* AuSn (P63/mmc, No. 194), cell parameters taken from PtSn: GGA-PBE mean NN distance 2.769 Å, average of the 8 shortest interatomic distances from the Au site 2.775 Å
* PbSn2C3 (P3m1, No. 156): GGA-PBEsol density 7.973 g cm⁻³, mean NN distance 2.190 Å, lattice parameter along the a axis 3.612 Å, lattice parameter c 8.862 Å, average of the 4 shortest interatomic distances from the Sn site 2.194 Å
* VBC (P-6m2, No. 187), ε_biax = +2.4% in the (11-20) plane, all other strains zero: LDA mean NN distance 1.834 Å, shortest B–neighbor distance in the first coordination shell 1.605 Å, distance from B to its farthest first-shell neighbor 1.613 Å
* Sn3SiO8 (R-3, No. 148): rigid-ion Morse (force field) wavenumber of the lowest-lying optical phonon at the Brillouin zone centre (negative if imaginary) 110.0 1/cm
* Li3Mn2CoO6 (P1, No. 1): PBE+U lattice parameter along the a axis 5.079 Å, unit cell dimension b 5.097 Å, lattice parameter c 5.205 Å
* zinc-blende TiC (F-43m): GGA-PBEsol bulk elastic modulus 174 GPa; vs lab value: TiC (Fm-3m): bulk modulus 254 GPa
* AlTaW2Mo4 (R-3m, No. 166): GGA-PBEsol formation energy -0.07 eV per atom
* In2GaSb2Bi (Cm, No. 8): GGA-PBE wavenumber of the lowest-lying optical phonon at the Brillouin zone centre (negative if imaginary) 30.48 1/cm
* TaVCN (P3m1, No. 156): GGA-PBEsol lattice parameter along the a axis 2.887 Å, lattice parameter c 5.488 Å, density 10.81 g cm⁻³, mean NN distance 2.130 Å, shortest N–neighbor distance in the first coordination shell 2.125 Å, distance from N to its farthest first-shell neighbor 2.204 Å
* Ti2CN (P-3m1, No. 164): PET-OMat-S (machine-learned potential) formation energy -1.34 eV per atom
* β-cesium chloride: PET-OMat-S (machine-learned potential) atomic volume 44.4 Å3/atom; vs lab value: volume 43.24 Å³/atom (diffraction)
* HfTi3Si4 (Pmmm), -0.5% biaxial strain in the (010) plane: GGA-PBEsol electronic density of states near the Fermi level (within about 0.2 eV) 0.535 states/eV per atom, mean biaxial stress (tension positive) -1.312 GPa